We ran revTPSS on orthorhombic osmium diboride (No. 59) and found that its lattice constant a is 2.853 Å, its lattice constant b is 4.662 Å and its lattice constant c is 4.072 Å. In experiments on OsB2 (Pmmn), a = 4.684, b = 2.871, c = 4.075 Å (on the paper's own axes). When monoclinic zirconium(IV) oxide (No. 14) is calculated with vdW-DF-cx, the lattice constant a is 5.115 Å, the lattice constant b is 5.246 Å, the lattice constant c is 5.266 Å and the cell angle β is 99.12 degrees. When ZrO2 (P21/c) is measured, a = 5.148, b = 5.203, c = 5.316 Å (on the paper's own axes). When Heusler Rh$_2$CuSn (No. 225) is calculated with DFT-PBE, the lattice constant a is 6.215 Å. Experiment gives it a = 6.146 Å (L21 Heusler, powder, 298 K). When Nb$_2$AlC MAX phase is calculated with r²SCAN+rVV10, the lattice constant a is 3.097 Å and the lattice constant c is 13.937 Å. In experiments on it, a = 3.1, c = 13.8 Å (MAX phase).